Calculated properties

1. spinel Cu$_2$GeO$_4$ (I4$_1$/amd, No. 141): r2SCAN, at 300 K with vibrations phonon-corrected volume V at room temperature from the r2SCAN meta-GGA 10.92 Å³/atom
2. type-I clathrate Ba$_4$Si$_{23}$: r2SCAN, at 300 K with vibrations phonon-corrected volume V at room temperature from the r2SCAN meta-GGA 20.88 Å³/atom
3. Nd$_3$Te$_4$ (I4/mmm, No. 139): r2SCAN, at 300 K with vibrations phonon-corrected volume V at room temperature from the r2SCAN meta-GGA 36.41 Å³/atom [experimental value: Nd3Te4 (I-43d): volume 29.95 Å³/atom (diffraction)]
4. CaRh$_5$As$_2$ (Immm, No. 71): r2SCAN, at 300 K with vibrations phonon-corrected volume V at room temperature from the r2SCAN meta-GGA 16.52 Å³/atom
5. Hf$_2$Se$_3$ (Cc, No. 9): r2SCAN, at 300 K with vibrations phonon-corrected volume V at room temperature from the r2SCAN meta-GGA 22.81 Å³/atom
6. Mg$_2$ZnS$_3$ (Cmc2$_1$, No. 36): r2SCAN+rVV10, at 300 K with vibrations phonon-corrected volume V at room temperature from the r2SCAN meta-GGA 21.60 Å³/atom
7. orthorhombic Ca2Si (Pnma): r2SCAN, at 300 K with vibrations phonon-corrected volume V at room temperature from the r2SCAN meta-GGA 27.95 Å³/atom
8. ScCo2Sn2 (Pmmn): r2SCAN, at 300 K with vibrations phonon-corrected volume V at room temperature from the r2SCAN meta-GGA 17.83 Å³/atom
9. RaSr$_2$MgSi$_2$O$_8$ (P-3m1, No. 164): r2SCAN, at 300 K with vibrations phonon-corrected volume V at room temperature from the r2SCAN meta-GGA 13.57 Å³/atom
10. ScTi$_4$Se$_8$ (C2, No. 5): r2SCAN, at 300 K with vibrations phonon-corrected volume V at room temperature from the r2SCAN meta-GGA 22.40 Å³/atom
11. L21 Co$_2$ZrSn: r2SCAN, at 300 K with vibrations phonon-corrected volume V at room temperature from the r2SCAN meta-GGA 15.49 Å³/atom [experimental value: volume 15.13 Å³/atom (diffraction)]
12. face-centered cubic cobalt: r2SCAN, at 300 K with vibrations phonon-corrected volume V at room temperature from the r2SCAN meta-GGA 10.94 Å³/atom [experimental value: volume 11.13 Å³/atom (291 K, diffraction)]
13. BaTiSi$_3$O$_9$ (P-6c2, No. 188): r2SCAN, at 300 K with vibrations phonon-corrected volume V at room temperature from the r2SCAN meta-GGA 13.52 Å³/atom [experimental value: volume 13.31 Å³/atom (diffraction)]
14. wolframite-type scandium niobate (P2/c, No. 13): r2SCAN, at 300 K with vibrations phonon-corrected volume V at room temperature from the r2SCAN meta-GGA 11.73 Å³/atom
15. YZrFe$_4$ (F-43m, No. 216): r2SCAN, at 300 K with vibrations phonon-corrected volume V at room temperature from the r2SCAN meta-GGA 15.91 Å³/atom
16. BiSc$_3$Te$_2$ (R-3m, No. 166): r2SCAN, at 300 K with vibrations phonon-corrected volume V at room temperature from the r2SCAN meta-GGA 26.57 Å³/atom